Crystal; Symmetry; Functional; Remark; Formation energy [eV atom⁻¹]; measured
Ba₄ZnAl; P4/mmm, no. 123; DFT-HSE06; doubtful: it includes the strain energy of another functional's geometry; -0.12; -
half-Heusler ScAuPb; -; DFT-HSE06; doubtful: it includes the strain energy of another functional's geometry; -0.65; -
SrMgZnN₂; I4mm, no. 107; DFT-r2SCAN; -; -0.45; -
LiFeZrSnO₆; R3, no. 146; OFR2; "not the ground state; doubtful: the cell isn't fully relaxed"; -2.14; -
copper monosulfide; F4̄3m, no. 216; MACE-MPA-0 (machine-learned potential); -; -0.19; CuS (hexagonal, P63/mmc): formation enthalpy = -0.275 eV/atom
Al₂AsSb; R3m, no. 160; DFT-r2SCAN; -; -0.40; -
SrMnRhAs₂; F222, no. 22; DFT-r2SCAN; -; -0.85; -
PtCu3; Pm-3m; DFT-r2SCAN; -; -0.16; formation enthalpy = -43.2 kJ/mol, or -0.112 eV per atom
Sn₃HgSeTe₃; Amm2, no. 38; DFT-r2SCAN; -; -0.24; -
magnesium metastannate; C2/m, no. 12; DFT-PBEsol; -; -2.09; -
Rh₃Ga; P6₃/mmc, no. 194; DFT-r2SCAN; -; -0.32; -
Li₂AlBS₄; I4̄, no. 82; RPA@r2SCAN; -; -1.30; -
Ag₂PS₄; I4̄2m, no. 121; DFT-HSE06; doubtful: it includes the strain energy of another functional's geometry; -0.15; -
Ta₂TiAlN₂; P4/nmm, no. 129; DFT-r2SCAN; -; -0.76; -
Zn₄P₂IBr; I4̄, no. 82; DFT-PBEsol; -; -0.43; -
Ge2As2O; Cmc21; DFT (LDA); -; -0.42; -
MgMn4Sn; F-43m; rSCAN; doubtful: it includes the strain energy of another functional's geometry; 0.50; -
InB₄N₅; I4̄m2, no. 119; DFT-PBEsol; -; -0.72; -
Al₃BN₄; P4̄3m, no. 215; DFT-HSE06; -; -1.21; -
trilithium arsenate; I4̄2m, no. 121; RPA@r2SCAN; -; -2.16; Li3AsO4 (Pmn21): formation enthalpy = -1702 kJ/mol, or -2.205 eV/atom (298 K, Barin's thermochemical tables)
SrCaAg₂Cu₂Si₄; C222, no. 21; DFT (LDA); -; -0.38; -
CaSc₂SnO₆; R3, no. 146; WC; doubtful: it includes the strain energy of another functional's geometry; -2.95; -
cubic antiperovskite copper palladium nitride; -; DFT-HSE06; -; 0.04; -
NbMo₄Si; Amm2, no. 38; DFT-PBEsol; -; -0.13; -